Calculated properties

Calculations on the (110) surface of BeZnO2 (I-42d) (7.6 Å film) with PBE yield an E_vac − E_VBM of 6.23 eV.
Calculations on NbMoCN (P3m1, no. 156) with SevenNet-0 (machine-learned potential) yield a mean atomic volume of 10.9 Å3/atom.
Calculations on ordered In0.5Ga0.5Se0.5Te0.5 (R3m, no. 160) with PBE+D3(BJ) yield a B0 of 27 GPa.
With HSE06, we obtain for a (010)-oriented surface of Ga2AlAs2Sb (Cm, no. 8) (4.2 Å thick layer) a calculated minimum vertical band gap of 2.282 eV.
Calculations on the Mg_Li defect in LiHg3 (P63/mmc, no. 194) (biaxial ε∥ = +1.2% on (0001), doping level 1/6) with r2SCAN (remark: doubtful: it includes the strain energy of another functional's geometry) yield a substitution energy E_sub of 0.43 eV.
Calculations on a sheet of BiSbSeS2 with PBEsol+D3(BJ) yield an EA of 5.27 eV.
Calculations on a (010)-oriented surface of Si3GeSn2 (Imm2, no. 44) (8.3 Å layer with hydrogen surface passivation) with PW91 yield a calculated minimum vertical band gap of 0.771 eV.
With PBEsol, we obtain for BaSrTi2O6 (R3m) a maximum zone-centre phonon frequency ω_max of the modelled cell of 793.6 cm⁻¹.
With vdW-DF-C09, we obtain for the Bi_Te defect (site 3 of 4) in ordered W0.75Mo0.25Te2 (Pmm2, no. 25) (sublattice concentration 1/16) (remark: doubtful: it includes the strain energy of another functional's geometry) a substitution energy E_sub of 1.45 eV.
With PBE, we obtain for a (100)-oriented surface of ordered Ge0.25Si0.75 (Fmm2, no. 42) (5.8 Å layer with hydrogen surface passivation) a calculated E_gap of 1.66 eV.
With PBE, we obtain for ordered Ga0.5Al0.5P0.5Sb0.5 (R3m, no. 160) an effective mass of electrons of 0.30 m0.
Calculations on a (110)-oriented surface of ordered Si0.5Sn0.5 (F-43m, no. 216) (4.3 Å layer with hydrogen surface passivation) with PBEsol yield an E_vac − E_VBM of 4.99 eV.
In experiments on bulk OsP2 (C18, Pnnm), the band gap is 1.2 eV. With PBEsol, we obtain for a (010)-oriented surface of marcasite-type osmium diphosphide (Pnnm, no. 58) (17.7 Å thick layer) a calculated E_gap of 0.56 eV.
With PBE, we obtain for a (001)-oriented surface of ZrSi2-type hafnium disilicide (9.1 Å thick layer) (remark: doubtful: it includes the strain energy of another functional's geometry) an E_surf of 1.56 J m-2.
With LDA, we obtain for the P_Ge defect (site 6 of 7) in ordered Ge0.875Sn0.125 (P3m1, no. 156) (sublattice concentration 1/28) a lattice constant a of 4.058 Å, a lattice constant c of 13.22 Å, a ⟨d⟩ from the doped site to its 4 NNs of 2.433 Å and an atomic volume change ΔΩ/Ω0 of -0.293 %.
With LAK, we obtain for a sheet of 2H-cadmium diiodide (1-layer) a harmonic average of the effective mass of holes over crystal directions of 0.765 m0.
With PET-OMAD-S (machine-learned potential), we obtain for the (101) surface of Bi2O2Se (I4/mmm) (3.7 Å film) an E_surf of 0.43 J m-2.
With LDA, we obtain for a (001)-oriented surface of molybdenum (7.9 Å thick layer) a density of states within about 0.2 eV of the Fermi energy of 1.420 states/eV per atom.
With PBE, we obtain for the neutral H_i defect in ordered Hf0.125Ti0.875Si (Pm, no. 6) (32-atom supercell, referenced to the pure elements) an E_form of 0.21 eV.
Calculations on the neutral H_i defect in willemite-II trisilicon tetranitride (28 atoms per supercell) with r2SCAN yield a maximum host-atom displacement of 0.086 Å.
Calculations on a sheet of ordered GaSe0.5S0.5 (P3m1, no. 156) (2 ML) with PBE+D3(BJ) yield a cleavage energy of 0.30 J m-2.
Calculations on a sheet of Bi3SbTe6 (Cm, no. 8) (1-layer) with PBE+D3(BJ) yield a cleavage energy of 0.45 J m-2.
Calculations on a sheet of NbZrS2Te2 (P2/m, no. 10) (1-layer) with r²SCAN+rVV10 yield a calculated E_gap of 0.00 eV.
Calculations on LiMg2 (R32, no. 155) with PBE yield a formation energy from the elements of -0.03 eV per atom.
As measured, the (111) surface of Fe (Im-3m) has a work function of 4.81 eV ((111) face). Calculations on a (111)-oriented surface of bcc elemental iron (4.0 Å thick layer) with PBEsol yield a WF of 4.02 eV.
Calculations on a sheet of InGaS2 (R3m) (4 layers) with PBE+D4 yield a calculated E_gap of 0.90 eV.
Calculations on a sheet of Ce2TeI2 (R-3m, no. 166) (1-layer) with PBE+D3(BJ) yield a WF of 3.79 eV.
Calculations on a (11-20)-oriented surface of ordered TaAs0.5P0.5 (P-6m2, no. 187) (6.6 Å thick layer) with r²SCAN+SOC (remark: doubtful: it includes the strain energy of another functional's geometry) yield an E_surf of 2.34 J m-2.
With rev-vdW-DF2, we obtain for the neutral W_i defect in NbWTe4 (P-6m2, no. 187) (24 atoms per supercell) (remark: doubtful: the average over energy may be far from the value at the Fermi level itself, and can even change the other way) a density of states within about 0.4 eV of the Fermi energy of 0.548 states/eV per atom.
In the lab, bulk GeO2 (hexagonal, quartz type, P3121) shows a band gap of 6.6 eV. Calculations on the (0001) surface of α-quartz GeO2 (P3221) (5.7 Å film) with HSE06@PBE yield a calculated minimum vertical band gap of 3.897 eV.
Calculations on a (100)-oriented surface of TiVO4 (P-421m, no. 113) (6.8 Å thick layer) with PBEsol yield a WF of 5.36 eV.
Calculations on a sheet of ordered Sn0.5Ge0.5Se1.5S0.5 with PBE+D3(BJ) yield a harmonic average of the effective mass of holes over crystal directions of 0.323 m0.